When DyFeO₃ orthoferrite is calculated with DFT-PBE, the electronic permittivity is 11.6.
We ran MS2 on LuNiSi3 (Cmmm) and found that its lattice constant a is 3.863 Å, its lattice constant b is 20.706 Å and its lattice constant c is 3.865 Å.
We ran RPBE on lithium nitrate (LiNO₃) (R3̄c, #167) and found that its calculated band gap is 3.1 eV.
As measured, Fe2GeO4 (Fd-3m) has a volume of 10.63 Å³/atom (diffraction). We ran DFT (r2SCAN) on brunogeierite (iron orthogermanate) and found that its volume is 11 Å³ per atom.
We ran revPBE+D3 on tungsten tetraboride (WB₄) (P6₃/mmc, #194) and found that its energy of formation is -0.3 eV per atom.
Experiment gives Fe3Ga (Pm-3m) a volume of 12.45 Å³/atom (diffraction). We ran MS2 on D03 Fe₃Ga (Fm3̄m, #225) and found that its volume is 12 Å³ per atom.
Measurements on V (Im-3m) find a longitudinal speed of sound of 6000 m/s (bcc), a transverse speed of sound of 2774 m/s (293 K) and a Debye temperature of 382 K (bcc, calorimetric, purity above 99.99%, low-temperature specific heat). When V (Im-3m) is calculated with DFT (LDA), the longitudinal speed of sound is 6.06 km/s, the transverse speed of sound is 2.03 km/s and the Debye temperature is 268 K.
We ran LAK on ferroelectric tin thiohypodiphosphate (remark: it relaxed far from the starting structure) and found that its calculated least direct gap is 2.77 eV.
Experimentally, Ba2InSbSe5 (Cmc21) has a = 4.305, b = 18.968, c = 13.034 Å (153 K, X-ray diffraction, on the paper's own axes). We ran r²SCAN+D3 on Ba₂InSbSe₅ (Cmc2₁, #36) and found that its lattice constant a is 4.301 Å, its lattice constant b is 19.036 Å and its lattice constant c is 13.165 Å.
Experiment gives NaCl (Fm-3m) a volume of 22.19 Å³/atom (diffraction). We ran DFT-PBE on sodium chloride (NaCl) and found that its volume is 23 Å³ per atom.
We ran PBE+D3 on Li3NiCoMnO6 (C2) and found that its energy of formation is -1.7 eV per atom.
In experiments on Ba2NiWO6 (Fm-3m), the ordered moment is 2.3 μB (perovskite, for Ni, neutron diffraction). We ran r²SCAN+rVV10 on double perovskite barium nickel tungstate and found that its spin moment of Ni is 1.67 μB.
As measured, NaI (Fm-3m) has a C44 of 7.34 GPa (rocksalt). When B1 sodium iodide is calculated with DFT (r2SCAN), the elastic constant C33 is 35.6 GPa, the elastic constant C44 is 8.1 GPa and the elastic constant C66 is 8.1 GPa.
When KTaO3 (Pm-3m) is measured, the band gap is 3.5 eV (n-type). When KTaO3 (Pm-3m) is calculated with HSE06+D3, the calculated band gap is 3.6 eV.
As measured, TiTe2 (P-3m1) has a band gap of 0 eV (metallic, no gap). We ran hybrid DFT (HSE06) on CdI2-type titanium ditelluride and found that its calculated band gap is 0.0 eV.
We ran PBE0 on magnesite (magnesium carbonate) (R3̄c, #167) and found that its calculated band gap is 8.0 eV.